First-principles data

TiHfCN [R3m], under an applied pressure of 7.5 GPa | r²SCAN | cell volume per atom 10.7 Å³/atom
RaRbF<sub>6</sub> [Pm-3], uniaxially strained by -1% along [001] | r²SCAN | cell volume per atom 17.5 Å³/atom
PbSrS<sub>2</sub>O<sub>8</sub> [P-3m1] | MACE-MPA-0 (machine-learned potential) | cell volume per atom 16.7 Å³/atom
ScTiAuGa [P4mm] | r²SCAN | cell volume per atom 17.5 Å³/atom
Pb<sub>3</sub>C<sub>2</sub>Ge [Imm2] | HSE06 | cell volume per atom 22.1 Å³/atom
scandium orthotantalate [I-4m2] | LDA | cell volume per atom 12.8 Å³/atom
OsNaF<sub>6</sub> [R-3] | SevenNet-0 (machine-learned potential) | cell volume per atom 14.4 Å³/atom
Mo<sub>4</sub>W<sub>3</sub>Nb<sub>2</sub> [P-3m1], biaxial ε<sub>∥</sub> = +0.5%, (0001) plane | PET-MAD-S 1.6 (machine-learned potential) | cell volume per atom 16.3 Å³/atom
AlIr<sub>2</sub>ZrCa [I-4m2] | LDA | cell volume per atom 19.4 Å³/atom
Rh<sub>3</sub>NbGe<sub>2</sub> [P4/mmm] | r²SCAN | cell volume per atom 14.5 Å³/atom
Ca2CuAuN [P4/mmm] | SevenNet-l3i5 (machine-learned potential) | cell volume per atom 18.8 Å³/atom
bismuth selenide chloride [Cmc2<sub>1</sub>] | r²SCAN+D3(BJ)-ATM | cell volume per atom 30.0 Å³/atom
HgCd<sub>2</sub>S<sub>3</sub> [Cmc2<sub>1</sub>] | N12 | cell volume per atom 25.1 Å³/atom
HfBiCuS<sub>4</sub> [Imma] | HSE06 | cell volume per atom 22.5 Å³/atom
ordered Ba<sub>0.5</sub>Ca<sub>0.5</sub>AuP [C2/m] | r²SCAN | cell volume per atom 23.1 Å³/atom
PtYGe<sub>3</sub> [I4mm] | r²SCAN-L | cell volume per atom 19.8 Å³/atom
Ag2CoSnS4 [I-42m], +1.6% biaxial strain in the (100) plane | SevenNet-l3i5 (machine-learned potential) | cell volume per atom 23.1 Å³/atom
aluminum monophosphide [P4<sub>2</sub>/mnm] | SCAN+rVV10 | cell volume per atom 21.3 Å³/atom
AgRh<sub>2</sub>Ti<sub>3</sub> [P4/mmm] | GGA-PBEsol | cell volume per atom 15.2 Å³/atom
ordered Na<sub>0.5</sub>Li<sub>0.5</sub>InTe<sub>2</sub> [I-4] | HSE06 | cell volume per atom 36.0 Å³/atom
rubidium cadmium trichloride [P6<sub>3</sub>/mmc] | r²SCAN-L | cell volume per atom 28.4 Å³/atom; vs observed: RbCdCl3 (Pnma): volume = 26.90 Å³/atom (diffraction)
Fr4ZnSb2 [R-3m] | r²SCAN | cell volume per atom 55.7 Å³/atom
NiHfSrAs<sub>2</sub> [I-4m2] | GGA-PBEsol | cell volume per atom 20.9 Å³/atom
Nb<sub>3</sub>Ti<sub>2</sub> [R-3m] | SevenNet-0 (machine-learned potential) | cell volume per atom 17.8 Å³/atom
ZrAgKF<sub>6</sub> [P312], under an applied pressure of 10 GPa | GGA-PBEsol | cell volume per atom 14.3 Å³/atom
tetragonal CHN [I4mm], under an applied pressure of 4.5 GPa | PET-OMAD-S+D3(BJ) (machine-learned potential) | cell volume per atom 9.4 Å³/atom
Tl<sub>2</sub>SiSe<sub>3</sub> [P-1], biaxial ε<sub>∥</sub> = -0.8%, (001) plane | r²SCAN | cell volume per atom 29.7 Å³/atom
δ′-niobium(III) nitride [P6<sub>3</sub>/mmc], uniaxially strained by -0.8% along [0001] | LDA | cell volume per atom 10.2 Å³/atom; vs observed: unstrained NbN (P63/mmc): volume = 10.55 Å³/atom (diffraction)
ThCaRb<sub>2</sub>S<sub>4</sub> [P2/m] | r²SCAN+rVV10 | cell volume per atom 28.7 Å³/atom
ordered Hf<sub>0.75</sub>Ti<sub>0.25</sub>O<sub>2</sub> [P-43m] | r²SCAN | cell volume per atom 10.6 Å³/atom
Zn<sub>2</sub>AgLa [R-3m] | r²SCAN | cell volume per atom 21.9 Å³/atom
WAlO4 [Cmmm] | rMS-RPBEl | cell volume per atom 10.2 Å³/atom; vs observed: WAlO4 (C2/m): volume = 9.78 Å³/atom (diffraction)